Simulation summary

Compound	Space group	Functional	Formation enthalpy [eV atom⁻¹]	experiment
SrMg2As2	P-3m1, No. 164	r²SCAN+rVV10	-1.16	-
HfNbInC	P63mc, No. 186	DFT-r2SCAN	-0.68	-
Th3N4	R-3m, No. 166	DFT-r2SCAN	-1.84	formation enthalpy = -1290 kJ/mol, or -1.91 eV/atom (298 K, direct measurement of the heat of formation)
Ba2LaAg5S6	C2/m, No. 12	DFT-r2SCAN	-1.26	-
half-Heusler MgPdSb	-	DFT-r2SCAN	-0.66	-
Cd3Ni3(AsO4)4	P21/c	r²SCAN+U	-1.43	-
perovskite LuGaO3	Pnma	DFT-r2SCAN	-2.97	-
Cu3In3SiSe8	P-4, No. 81	DFT-HSE06	-0.57	-